{"formula": "Au4Ag", "sg": "I4/mmm", "xc": "r2SCAN", "phonon-induced electrical resistivity parallel to the basal plane at 300 K [μΩ·cm]": 2.904, "300 K lattice-scattering resistivity along c [μΩ·cm]": 3.956, "electron-phonon mass enhancement parameter λ": 0.212, "electron MFP at 300 K [nm]": 29.33}
{"formula": "Hf2TiC3", "sg": "I4/mmm", "xc": "HSE06", "density of states N(E) averaged over approximately EF ± 0.2 eV [states/eV per atom]": 0.091}
{"formula": "Fe3Rh", "sg": "Pm-3m", "xc": "HSE06", "remark": "not the ground state", "density of states N(E) averaged over approximately EF ± 0.2 eV [states/eV per atom]": 0.521, "spin polarization ratio near the Fermi energy [%]": -74.78, "stiffness matrix element C11 [GPa]": -69.28, "stiffness matrix element C12 [GPa]": 303.8, "stiffness matrix element C44 [GPa]": -130.6, "largest local magnetic moment (spin contribution) [μ_B]": 3.397}
{"formula": "BaSb2O6", "sg": "P4/mmm", "case": "(001) biaxial strain, ε = +2%", "xc": "r2SCAN", "length of lattice vector a [angstrom]": 4.027, "lattice parameter c [angstrom]": 7.985, "ρ_calc [g/cm^3]": 6.116, "average nearest-neighbor distance [angstrom]": 2.070, "smallest first-neighbour distance of antimony [angstrom]": 1.889, "largest Sb–ligand distance in the first coordination shell [angstrom]": 2.103}
{"formula": "Ba2PbGeO6", "sg": "P2_1", "xc": "MACE-MPA-0 (machine-learned potential)", "bulk modulus K [GPa]": 49}
{"formula": "MgTiIr2", "sg": "Fm-3m", "xc": "PET-OMAD-S (machine-learned potential)", "volume [Å^3/atom]": 14.4}
{"formula": "In4GaAs5", "sg": "Imm2", "xc": "HISS", "calculated band gap Eg [eV]": 0.80, "lab value": "In0.8Ga0.2As (alloy, zinc blende, F-43m): band gap = 0.55 eV (film, 77 K, photoluminescence)"}
{"formula": "WMnFeAl", "sg": "F-43m", "xc": "optB88-vdW", "calculated band gap Eg [eV]": 0.00}
{"formula": "Be2Mg3Se5", "sg": "R3m", "xc": "r2SCAN", "heat of formation [eV atom⁻¹]": -1.17}
{"formula": "Cs2SnSb2", "sg": "Ibam", "xc": "PBEsol", "Debye temperature from elastic constants [K]": 95.15}
{"formula": "AcAgOSe", "sg": "P4/nmm", "xc": "HSE06", "calculated band gap Eg [eV]": 1.94}
{"formula": "Y3Ru2Au", "sg": "P4/mmm", "xc": "PET-OMAD-S (machine-learned potential)", "bulk modulus K [GPa]": 102}
{"formula": "Ni2CuAl", "sg": "Pmmm", "xc": "LDA (VWN)", "density of states N(E) averaged over approximately EF ± 0.2 eV [states/eV per atom]": 0.362, "⟨vF⟩ [10⁵ m/s]": 5.262}
{"formula": "Pb4SSe2Te", "sg": "R3m", "xc": "r2SCAN", "heat of formation [eV atom⁻¹]": -0.63}
{"formula": "AuGaS2", "sg": "I-42d", "xc": "r2SCAN+SOC", "remark": "doubtful: the gap is so narrow that the bands may be inverted", "hole conductivity effective mass (directional harmonic mean) [mₑ]": 0.149}
{"formula": "AgAu2In", "sg": "P4/mmm", "xc": "r2SCAN-L", "remark": "doubtful: the cell and its end members may not have kept one structure", "Ag3In–Au3In mixing energy (Pm-3m endmembers as reference) [meV/atom]": -51.78}